First-principles data

We ran optB86b-vdW on a sheet of CuSnO2 (remark: doubtful) and found that its density of states within about 0.2 eV of the Fermi level is 0.250 states/eV per atom.
When HfTi2Si3 [Cmmm, no. 65] (at 4 GPa) is calculated with r2SCAN meta-GGA (remark: doubtful), the density of states within about 0.2 eV of the Fermi level is 0.482 states/eV per atom.
When Fe3Co5 [Pmm2, no. 25] (+1.5% uniaxial strain along [001]) is calculated with DFT (PBE), the density of states within about 0.2 eV of the Fermi level is 0.868 states/eV per atom, the spin polarisation near the Fermi level is -64.44 %, the largest spin moment on one atom is 2.759 μB, the energy relative to the unstrained cell is 2.106 meV/atom and the uniaxial stress, positive in tension is 4.060 GPa.
When Nb3As [Pm-3n, no. 223] is calculated with r2SCAN meta-GGA (remark: doubtful), the density of states within about 0.2 eV of the Fermi level is 0.408 states/eV per atom.
When CrAlHfN3 [I4mm, no. 107] is calculated with SCAN (remark: doubtful: the cell isn't fully relaxed), the density of states within about 0.2 eV of the Fermi level is 0.171 states/eV per atom, the spin polarisation near the Fermi level is -42.73 % and the largest spin moment on one atom is 0.519 μB.
We ran DFT (PBE) on ZrTa2Si6 [C222, no. 21] (-2.4% biaxial strain in the (010) plane) and found that its density of states within about 0.2 eV of the Fermi level is 0.214 states/eV per atom, its energy relative to the unstrained cell is 25.16 meV/atom and its mean in-plane stress, positive in tension is -11.39 GPa.
We ran DFT (PBE) on InCuNiSn [Pmm2, no. 25] and found that its density of states within about 0.2 eV of the Fermi level is 0.340 states/eV per atom.
When MoAl [R-3m] is calculated with DFT (PBEsol), the density of states within about 0.2 eV of the Fermi level is 0.644 states/eV per atom, the mean Fermi velocity is 5.839 10⁵ m/s, the elastic constant C11 is 250.4 GPa, the elastic constant C12 is 202.6 GPa, the elastic constant C13 is 101.3 GPa and the elastic constant C33 is 344.7 GPa.
We ran DFT (PBEsol) on HfZrSiGe [Pm, no. 6] (on the lattice of HfTiSiGe) and found that its density of states within about 0.2 eV of the Fermi level is 0.240 states/eV per atom.
We ran PBE+D4 on Sr2CdAlBi4 [I-4m2, no. 119] (-4.5% biaxial strain in the (001) plane, other dimensions held) and found that its density of states within about 0.2 eV of the Fermi level is 0.289 states/eV per atom.
We ran r2SCAN meta-GGA on SrFe2P2 [I4/mmm, no. 139] and found that its density of states within about 0.2 eV of the Fermi level is 0.473 states/eV per atom.
We ran r2SCAN meta-GGA on nickel disilicide (NiSi2) [Fm-3m, no. 225] (at 3 GPa) and found that its density of states within about 0.2 eV of the Fermi level is 0.270 states/eV per atom and its mean Fermi velocity is 7.108 10⁵ m/s.
We ran r²SCAN+D3(BJ) on InGaNSb [R3m, no. 160] (+2% biaxial strain in the (0001) plane) and found that its density of states within about 0.2 eV of the Fermi level is 0.148 states/eV per atom.
When Mg4PdZn [C2/m, no. 12] (+0.5% uniaxial strain along [010]) is calculated with DFT (PBE), the density of states within about 0.2 eV of the Fermi level is 0.279 states/eV per atom.
When W2PtGa5 [P4/mmm] (on the lattice of W2PtAl5) is calculated with DFT (PBEsol), the density of states within about 0.2 eV of the Fermi level is 0.613 states/eV per atom.
We ran AM05 on HfWCo [Fmmm, no. 69] (+1.5% biaxial strain in the (100) plane) and found that its density of states within about 0.2 eV of the Fermi level is 0.800 states/eV per atom.
When Sr2MnO4 [I4/mmm, no. 139] is calculated with DFT (PBEsol) (remark: not the ground state; doubtful), the density of states within about 0.2 eV of the Fermi level is 0.088 states/eV per atom and the spin polarisation near the Fermi level is 98.45 %.
We ran LAK on PtPdSi2 [Pmc21] (+1.5% uniaxial strain along [010], other dimensions held) and found that its density of states within about 0.2 eV of the Fermi level is 0.241 states/eV per atom.
When VNbCN [P3m1, no. 156] (-3% biaxial strain in the (0001) plane) is calculated with DFT-LDA, the density of states within about 0.2 eV of the Fermi level is 0.443 states/eV per atom and the mean Fermi velocity is 3.737 10⁵ m/s.
We ran WC on iron telluride (FeTe) [Fm-3m, no. 225] (remark: not the ground state) and found that its density of states within about 0.2 eV of the Fermi level is 2.429 states/eV per atom, its mean Fermi velocity is 2.027 10⁵ m/s, its spin polarisation near the Fermi level is -79.93 % and its largest spin moment on one atom is 2.494 μB. As measured, FeTe (P4/nmm) has an ordered moment of 2.3 μB (for Fe, approximate).
When Pd2In3 [P-3m1, no. 164] is calculated with DFT (PBEsol) (remark: doubtful: the average over energy may be far from the value at the Fermi level itself, and can even change the other way), the density of states within about 0.2 eV of the Fermi level is 0.287 states/eV per atom.
When a nanosheet of Nb3WS4Se4 (+1% uniaxial strain in its plane, at right angles to a shortest lattice vector) is calculated with DFT-LDA, the density of states within about 0.2 eV of the Fermi level is 0.623 states/eV per atom, the energy relative to the unstrained cell is 0.834 meV/atom and the uniaxial stress, positive in tension is 1.020 N/m.
When CeRhIn5 [P4/mmm, no. 123] (-3.6% biaxial strain in the (001) plane) is calculated with r2SCAN meta-GGA, the density of states within about 0.2 eV of the Fermi level is 0.894 states/eV per atom, the spin polarisation near the Fermi level is 62.42 % and the largest spin moment on one atom is 0.872 μB. As measured, unstrained CeRhIn5 (tetragonal HoCoGa5-type, P4/mmm) has an ordered moment of 0.59 μB (single crystal, for Ce, neutron diffraction refinement).
When HfVB2 [Pmc21, no. 26] is calculated with r²SCAN+rVV10, the density of states within about 0.2 eV of the Fermi level is 0.353 states/eV per atom.